r2SCAN meta-GGA predicts that Sr8Pt2Au [C2/m] (remark: metallic, and in good metals electrons carry most of the heat) has a K/μ of 2.09, a longitudinal speed of sound of 2.83 km s⁻¹, a sound velocity v_T (shear mode) of 1.53 km s⁻¹, a v_m of 1.71 km s⁻¹, a θ_D of 147 K and a minimal lattice thermal conductivity (k_min) of 0.28 W/(m·K).

r2SCAN meta-GGA predicts that CaTiTeO6 [P312] has a K/μ of 2.06, a longitudinal speed of sound of 6.39 km s⁻¹, a sound velocity v_T (shear mode) of 3.47 km s⁻¹, a v_m of 3.87 km s⁻¹, a θ_D of 492 K and a minimal lattice thermal conductivity (k_min) of 1.4 W/(m·K).

r2SCAN meta-GGA gives BaInSi [Imma] (remark: metallic, and in good metals electrons carry most of the heat) a K/μ of 1.33, a longitudinal speed of sound of 4.02 km s⁻¹, a sound velocity v_T (shear mode) of 2.46 km s⁻¹, a v_m of 2.72 km s⁻¹, a θ_D of 264 K and a minimal lattice thermal conductivity (k_min) of 0.53 W/(m·K).

r2SCAN meta-GGA predicts that Nd3Ni13B2 [P6/mmm] (remark: metallic, and in good metals electrons carry most of the heat) has a K/μ of 2.14, a longitudinal speed of sound of 5.48 km s⁻¹, a sound velocity v_T (shear mode) of 2.94 km s⁻¹, a v_m of 3.29 km s⁻¹, a θ_D of 416 K and a minimal lattice thermal conductivity (k_min) of 1.1 W/(m·K). When it is measured, the Debye temperature is 285.9 K (calorimetric).

r2SCAN meta-GGA gives LuNi4P2 [P42/mnm] (remark: metallic, and in good metals electrons carry most of the heat) a K/μ of 2.24, a longitudinal speed of sound of 5.77 km s⁻¹, a sound velocity v_T (shear mode) of 3.05 km s⁻¹, a v_m of 3.41 km s⁻¹, a θ_D of 439 K and a minimal lattice thermal conductivity (k_min) of 1.2 W/(m·K). Measurements on LuNi4P2 (P42/mnm) find a Debye temperature of 420 K (from the low-temperature heat capacity, on a polycrystal).

r²SCAN+rVV10 predicts that TiSbS4 [C2/m] (remark: metallic, and in good metals electrons carry most of the heat) has a K/μ of 1.52, a longitudinal speed of sound of 4.28 km s⁻¹, a sound velocity v_T (shear mode) of 2.54 km s⁻¹, a v_m of 2.81 km s⁻¹, a θ_D of 300 K and a minimal lattice thermal conductivity (k_min) of 0.67 W/(m·K).

r²SCAN+U predicts that CaLa2MoO6 [P21/c] has a K/μ of 2.45, a longitudinal speed of sound of 6.13 km s⁻¹, a sound velocity v_T (shear mode) of 3.15 km s⁻¹, a v_m of 3.53 km s⁻¹, a θ_D of 435 K and a minimal lattice thermal conductivity (k_min) of 1.2 W/(m·K).

r²SCAN+rVV10 gives ordered SrSe0.25S0.75 [Pm-3m] a K/μ of 1.51, a longitudinal speed of sound of 5.03 km s⁻¹, a sound velocity v_T (shear mode) of 2.98 km s⁻¹, a v_m of 3.31 km s⁻¹, a θ_D of 324 K and a minimal lattice thermal conductivity (k_min) of 0.66 W/(m·K).

r2SCAN meta-GGA gives FeNi3 [Imm2] (remark: metallic, and in good metals electrons carry most of the heat) a K/μ of 2.65, a longitudinal speed of sound of 5.92 km s⁻¹, a sound velocity v_T (shear mode) of 2.97 km s⁻¹, a v_m of 3.33 km s⁻¹, a θ_D of 447 K and a minimal lattice thermal conductivity (k_min) of 1.3 W/(m·K). As measured, FeNi3 (phase not stated) has a Debye temperature of 400 K (calorimetric, approximate value, specific heat).

r2SCAN meta-GGA gives SrAgSeF [P4/nmm] a K/μ of 2.06, a longitudinal speed of sound of 4.02 km s⁻¹, a sound velocity v_T (shear mode) of 2.18 km s⁻¹, a v_m of 2.43 km s⁻¹, a θ_D of 266 K and a minimal lattice thermal conductivity (k_min) of 0.63 W/(m·K).

r2SCAN meta-GGA gives ScZr5 [Amm2] (remark: metallic, and in good metals electrons carry most of the heat) a K/μ of 1.99, a longitudinal speed of sound of 4.98 km s⁻¹, a sound velocity v_T (shear mode) of 2.73 km s⁻¹, a v_m of 3.04 km s⁻¹, a θ_D of 316 K and a minimal lattice thermal conductivity (k_min) of 0.71 W/(m·K).

r²SCAN+rVV10 gives BiCu3O2(SeO3)2I [Pmmn] a K/μ of 2.50, a longitudinal speed of sound of 4.03 km s⁻¹, a sound velocity v_T (shear mode) of 2.06 km s⁻¹, a v_m of 2.30 km s⁻¹, a θ_D of 278 K and a minimal lattice thermal conductivity (k_min) of 0.74 W/(m·K).

r2SCAN meta-GGA gives Ag2Sc2HfS6 [P-31m] a K/μ of 3.19, a longitudinal speed of sound of 4.34 km s⁻¹, a sound velocity v_T (shear mode) of 2.04 km s⁻¹, a v_m of 2.30 km s⁻¹, a θ_D of 250 K and a minimal lattice thermal conductivity (k_min) of 0.63 W/(m·K).

r2SCAN meta-GGA predicts that AgAlCr4Se8 [F-43m] has a K/μ of 2.46, a longitudinal speed of sound of 4.66 km s⁻¹, a sound velocity v_T (shear mode) of 2.39 km s⁻¹, a v_m of 2.68 km s⁻¹, a θ_D of 287 K and a minimal lattice thermal conductivity (k_min) of 0.68 W/(m·K).

r2SCAN meta-GGA predicts that calcium gallate (CaGa2O4) [Pbcm] has a K/μ of 1.41, a longitudinal speed of sound of 5.85 km s⁻¹, a sound velocity v_T (shear mode) of 3.53 km s⁻¹, a v_m of 3.91 km s⁻¹, a θ_D of 511 K and a minimal lattice thermal conductivity (k_min) of 1.4 W/(m·K).

r²SCAN+rVV10 predicts that Zr3Te4 [C2/m] (remark: metallic, and in good metals electrons carry most of the heat) has a K/μ of 1.76, a longitudinal speed of sound of 4.10 km s⁻¹, a sound velocity v_T (shear mode) of 2.33 km s⁻¹, a v_m of 2.59 km s⁻¹, a θ_D of 257 K and a minimal lattice thermal conductivity (k_min) of 0.54 W/(m·K).